DFT results

MnCo2B2O6 (Pnnm) by PBE+U -> formation energy -2.1 eV/atom
cubic perovskite RbPbBr3 by GGA-PBEsol -> calculated energy band gap 1.4 eV
β-BeO, +1% biaxial strain in the (001) plane by GGA-PBE -> cell volume per atom 7 Å³ per atom; vs measured: unstrained BeO (P42/mnm): volume = 6.97 Å³/atom (diffraction)
TiPtSi (F-43m) by GGA-PBE -> Hill-averaged shear modulus GH 68.44 GPa, E_Hill 181.5 GPa, elastic stiffness coefficient c11 231.4 GPa, elastic stiffness coefficient c12 145.4 GPa, elastic stiffness coefficient c44 93.47 GPa
BiSbBr (Cm), on the lattice of BiSbCl by PBE+D3(BJ) (remark: doubtful: the gap is so narrow that the bands may be crossed or inverted) -> calculated energy band gap 0.0 eV
4H-SiC (P6_3mc), started as P63mc (form 1) by optB88-vdW (remark: doubtful: it includes the strain energy of another functional's geometry) -> total-energy difference E − E_R3m 0.57 meV/atom
TaNbMo3 (Cm) by PET-MAD-S 1.6 (machine-learned potential) (remark: without LO-TO splitting) -> highest phonon wavenumber at q = 0 (without LO–TO splitting) 227 1/cm
Ni3In2Sb2 (C2/m), +3% biaxial strain in the (001) plane by r²SCAN -> cell volume per atom 19 Å³ per atom
Ge7C (P3m1) by GGA-PBEsol -> density of states within about 0.2 eV of the Fermi energy 0.100 states/eV per atom
CrGaS2I2 (Pmm2) by DFT-LDA -> largest on-site spin moment 2.653 Bohr magnetons
tetragonal HfO2, +3% shear strain between [100] and [001] by GGA-PBE -> E_strained − E_unstrained 0.197 meV/atom, shearing stress 0.189 GPa
MgZnGe2O6 (R3) by r²SCAN -> cell volume per atom 10 Å³ per atom
MoSSe, free-standing 2D crystal, +6% biaxial strain in its plane by LAK (remark: doubtful) -> VBM depth below vacuum 5.4 eV
rock-salt LiCl (Fm-3m), at 1.5 GPa by revPBE+D3(BJ) -> calculated minimum direct band gap 7.205 eV; vs measured: LiCl (Fm-3m) at ambient pressure: band gap = 9.33 eV
YCu2GaO4 (P-3m1) by mBJ -> harmonic mean of the directional hole effective masses 4.902 mₑ
InNiPdSn (P3m1), on the lattice of AgNiPdSn by GGA-PBE -> calculated energy band gap 0.0 eV
zinc-blende CdS (F-43m) by GGA-PBEsol -> cell volume per atom 25 Å³ per atom; vs measured: volume = 24.81 Å³/atom (diffraction)
AlB2-type VB2 by GGA-PBEsol -> density of states within about 0.2 eV of the Fermi energy 0.392 states/eV per atom, Fermi velocity averaged over the Fermi surface 5.067 10⁵ m/s
Co3Ag (Pmmm), +1.5% biaxial strain in the (001) plane by PET-OMat-S (machine-learned potential) -> cell volume per atom 13 Å³ per atom
HgBr2 (P4_2/nmc) by DFT-LDA -> lowest zone-centre optic mode frequency (negative when imaginary) 13.03 1/cm
NiAl2 (Immm) by GGA-PBE -> density of states within about 0.2 eV of the Fermi energy 0.271 states/eV per atom, Fermi velocity averaged over the Fermi surface 7.720 10⁵ m/s
Mg4SSeTe2 (P1) by PET-OMAD-S (machine-learned potential) -> Hill-averaged shear modulus GH 12.80 GPa, E_Hill 34.73 GPa, highest Γ-point phonon frequency of the simulation cell 315.2 1/cm, total energy with respect to the Pm configuration with 46% unlike-atom pairs -8.927 meV/atom, Poisson's ratio νH in the Hill approximation 0.357, longitudinal wave velocity of the polycrystalline aggregate 4.125 km s⁻¹
Cd5Se4Te (I-4m2) by DFT-LDA (remark: without LO-TO splitting) -> highest phonon wavenumber at q = 0 (without LO–TO splitting) 207 1/cm
LaAgBiSb (P4/nmm) by GGA-PBE (remark: without LO-TO splitting) -> highest phonon wavenumber at q = 0 (without LO–TO splitting) 139 1/cm